DFT results

B2 AlNi (#221); SevenNet-l3i5 (machine-learned potential); compression modulus: 163 GPa [lab value: bulk modulus = 166 GPa]
HfSi$_{7}$C$_{8}$ (#6); PET-OMAD-S (machine-learned potential); compression modulus: 198 GPa
NbMoCo$_{6}$ (#187); SevenNet-l3i5 (machine-learned potential); compression modulus: 244 GPa
Ga4AlP3As2 (Cm); GFN1-xTB (tight binding); compression modulus: 65 GPa
W$_{2}$NbAl$_{9}$ (#2); MACE-MPA-0 (machine-learned potential) (remark: doubtful); compression modulus: 159 GPa
CuPt-ordered In2AsSb (R3m); optB88-vdW; compression modulus: 41 GPa
PdNi3GeSi3 (Pm); PET-OMat-S (machine-learned potential); compression modulus: 149 GPa
Ag$_{3}$NbS$_{4}$ (#215); DFT-PBEsol; compression modulus: 30 GPa
rock-salt scandium nitride; MACE-MPA-0 (machine-learned potential); compression modulus: 192 GPa [lab value: bulk modulus = 221 GPa (powder, synchrotron XRD in a diamond anvil cell to 53.9 GPa)]
Sc$_{5}$Al$_{2}$N$_{7}$ (#12); SevenNet-l3i5 (machine-learned potential); compression modulus: 206 GPa
B2 ScPt; DFT-PBE; compression modulus: 138 GPa
Pt3NiGe2Si2 (Pm); PET-OMat-S (machine-learned potential); compression modulus: 154 GPa
Hg$_{5}$S$_{2}$Se$_{2}$Te (#160); PET-OMat-S (machine-learned potential); compression modulus: 41 GPa
AgAu$_{7}$ (#225); EAM (force field); compression modulus: 162 GPa
fcc titanium; spline MEAM (force field); compression modulus: 99 GPa [lab value: Ti (P63/mmc): bulk modulus = 108 GPa (polycrystal, 293 K)]
NiPd (#123), P4/mmm ordered phase, 22% dissimilar pairs; MACE-MPA-0 (machine-learned potential); compression modulus: 176 GPa
VSiO$_{4}$ (#109); MACE-MPA-0 (machine-learned potential); compression modulus: 248 GPa
YInN$_{2}$ (#156); DFT-PBEsol; compression modulus: 172 GPa
SbBN$_{2}$ (#164); rev-vdW-DF2; compression modulus: 69 GPa
HfAs (Fm-3m); PET-OMAD-S (machine-learned potential); compression modulus: 133 GPa
Y$_{4}$N$_{3}$F$_{3}$ (#5); PET-MAD-S 1.6 (machine-learned potential); compression modulus: 103 GPa
In$_{3}$GaAl$_{2}$P$_{6}$ (#156); DFT (LDA); compression modulus: 79 GPa
manganese (#229); DFT-PBE (remark: not the ground state); compression modulus: 236 GPa [lab value: Mn (I-43m): bulk modulus = 131 GPa (powder, X-ray diffraction in a diamond anvil cell to 42 GPa)]
InGa$_{2}$AlSb$_{4}$ (#8); PET-OMat-S (machine-learned potential); compression modulus: 43 GPa